Computed values

Compound	Space group	Case	Theory	Remark	Result	experiment
Fe2Co2NiPt	P4mm, no. 99	(1,1) superlattice	MACE-MPA-0 (machine-learned potential)	-	shear modulus (VRH average) 75.03 GPa; E_Hill 198.6 GPa	-
Cu3RhN	Pm-3m, no. 221	-	BLYP	-	formation enthalpy 0.3 eV per atom	-
Sr2HfTaO6	P4/mmm, no. 123	(1,1) superlattice	r²SCAN	-	near-Fermi-level density of states (DOS, window half-width ≈ 0.4 eV) 0.182 states/eV per atom	-
TiWAlC	P63mc, no. 186	-	r²SCAN	-	density 8.437 g cm⁻³; avg. NN distance r_NN 2.274 Å; lattice constant a 3.004 Å; unit cell dimension c 13.64 Å; average bond length from Ti to its 3 closest atoms 2.091 Å	-
ordered ZrTa0.5Nb0.5CN	Pc, no. 7	(2,2) superlattice	GGA-PBEsol	-	density 9.202 g cm⁻³; avg. NN distance r_NN 2.217 Å; lattice constant a 5.539 Å; b 6.368 Å; unit cell dimension c 5.515 Å; β angle of the conventional unit cell 109.4 deg	-
HgGeO3	R-3c	-	MACE-MPA-0 (machine-learned potential)	-	bulk modulus B_0 167 GPa	-
WGeSi	Cmmm, no. 65	-	r²SCAN	-	calculated band gap 0.0 eV	-
InGaS2	-	sheet, two layers, turned 180°, S over S	PBE+D3(BJ)	doubtful	ionisation energy 5.8 eV	-
chromium metal	Im-3m, no. 229	-	DFT-LDA	-	atomic volume 11 Å³ per atom	volume 11.99 Å³/atom (diffraction)
ordered Ta0.5Nb0.5Si0.75Ge0.25	Pm, no. 6	-	MACE-MPA-0 (machine-learned potential)	doubtful: it relaxed to a cell whose proportions differ from the given one's by over 8%	formation enthalpy -0.3 eV per atom	-
NbWAlC	P63mc, no. 186	-	PET-OMAD-S (machine-learned potential)	-	shear modulus (VRH average) 108.3 GPa; E_Hill 269.8 GPa; elastic stiffness c11 284.9 GPa; elastic stiffness c12 86.76 GPa; elastic stiffness c13 135.9 GPa; elastic stiffness c33 320.1 GPa	-
YCl	-	sheet	DFT-LDA	-	work function Φ 5.0 eV	-
ordered Mg0.25Cd0.25Zn0.5O	P4/mmm, no. 123	(2,2) superlattice	PW91	-	atomic volume 11 Å³ per atom	-
Nb2TiMoN4	P-3m1, no. 164	(1,1) superlattice	MACE-MPA-0 (machine-learned potential)	-	bulk modulus B_0 355 GPa	-
hcp Ir	P63/mmc	-	GGA-PBEsol	-	polarization-averaged intraband plasma energy 9.342 eV; Drude plasma frequency for light polarized in the basal plane 8.626 eV; ω_p ∥ c 10.63 eV; ρ × λ (directional average) 3.842 10⁻¹⁶ Ω m²; basal-plane resistivity scaling figure of merit (ρ_0λ) 4.879 10⁻¹⁶ Ω m²; ρλ figure of merit for c-axis transport 2.697 10⁻¹⁶ Ω m²	Ir (Fm-3m): product of resistivity and mean free path 3.8 10⁻¹⁶ Ω m² (film, 295 K, by Fuchs' model, Fuchs-Sondheimer fit of resistivity against thickness)
In2Al2P2BiSb	Pc, no. 7	(2,2) superlattice	GGA-PBE	-	density 5.154 g cm⁻³; avg. NN distance r_NN 2.581 Å; lattice constant a 7.282 Å; b 8.349 Å; unit cell dimension c 7.167 Å; β angle of the conventional unit cell 90.79 deg	-